DFT results

CdMg<sub>3</sub>H<sub>5</sub>F<sub>3</sub> [Amm2, orthorhombic], neutral H vacancy (site 2 of 2), 24-atom cell by PBE0 → computed energy of the lowest unoccupied state relative to the highest occupied state 1.835 eV, net μ<sub>spin</sub> per cell 1 Bohr magnetons, max. atomic spin moment m<sub>s</sub> 0.157 Bohr magnetons
TaS<sub>2</sub>, substitutional Fe on the Ta site in a sheet, 1 in 12 by DFT (PBEsol) (remark: doubtful) → energy of substitution 1.87 eV
TiSi, film with its surfaces parallel to the (010) planes, about 13 Å thick by DFT (PBE) → D(E) averaged from about 0.2 eV below to about 0.2 eV above E<sub>F</sub> 0.678 states/eV per atom
RuAl2 [I4/mmm], Ag substituting for Ru, under -0.5% of biaxial strain in the (001) plane, 1 in 9 by DFT (PBEsol) (remark: doubtful: the moment doesn't fit the electron count, so bands are partly filled on this k-mesh) → net μ<sub>spin</sub> per cell 0.592 Bohr magnetons, max. atomic spin moment m<sub>s</sub> 0.077 Bohr magnetons
ordered Ga<sub>0.5</sub>AlIn<sub>0.5</sub>O<sub>3</sub> [Cm, monoclinic] by MACE-MPA-0 (machine-learned potential) → E<sub>form</sub> -2.41 eV atom⁻¹
GaInAsBi [R3m, rhombohedral], (11-20)-oriented surface, 4.5 Å film by PET-MAD-S 1.6 (machine-learned potential) → specific surface energy 0.39 J m⁻²
chalcopyrite CuInSe2 [I-42d], (110) surface, 6.1 Å film by DFT-LDA → valence band maximum below the vacuum level 5.46 eV [measured: CuInSe2 (I-42d): ionisation energy = 5.65 eV (single crystal, (011) face, photoelectron spectroscopy)]
Al<sub>2</sub>InP<sub>2</sub>As [P3m1, trigonal], (11-20)-oriented surface, 10.0 Å film by DFT (PBEsol) → mean nearest-neighbor separation 2.389 Å, film thickness measured between the outermost atomic centers 8.732 Å, minimum interatomic distance 2.312 Å
TaW2CN2 [Amm2], (010) surface, 8.8 Å film by DFT (PBE) → vacuum work function 4.62 eV
Sb<sub>2</sub>Se<sub>3</sub> [Pnma, orthorhombic] by HSE06 hybrid DFT → computed lowest direct bandgap 1.269 eV [measured: smallest direct gap = 1.17 eV (orthorhombic, 298 K)]
Pt<sub>2</sub>CoFe [Pmmm, orthorhombic], (110)-oriented surface, 4.4 Å film by PET-OMat-S (machine-learned potential) → specific surface energy 1.64 J m⁻²
WTeSe [Pm, monoclinic] by r2SCAN meta-GGA (remark: doubtful: it includes the strain energy of another functional's geometry) → E<sub>form</sub> -0.32 eV atom⁻¹
ordered AgCuZn<sub>0.5</sub>Cd<sub>0.5</sub> [Imm2, orthorhombic] by optB88-vdW → D(E) averaged from about 0.4 eV below to about 0.4 eV above E<sub>F</sub> 0.333 states/eV per atom
ordered Sn<sub>0.2</sub>Si<sub>0.8</sub>C [R3m, rhombohedral] by r2SCAN+rVV10+SOC → atomic volume 11.4 Å³ per atom
NbVO<sub>4</sub> [P-42<sub>1</sub>m, tetragonal] by SevenNet-l3i5 (machine-learned potential) (remark: without LO-TO splitting) → highest-frequency Γ mode without LO–TO splitting 778 cm⁻¹
CoAgO<sub>2</sub> [P6<sub>3</sub>/mmc, hexagonal], substitutional Zn on the Co site, 8.33% Zn by DFT (PBE) → lattice constant a 2.908 Å, lattice parameter c 24.80 Å, ⟨d<sub>NN</sub>⟩ (dopant site, 6-fold coordination) 2.084 Å, ΔV/V (per-atom volumes) 1.054 %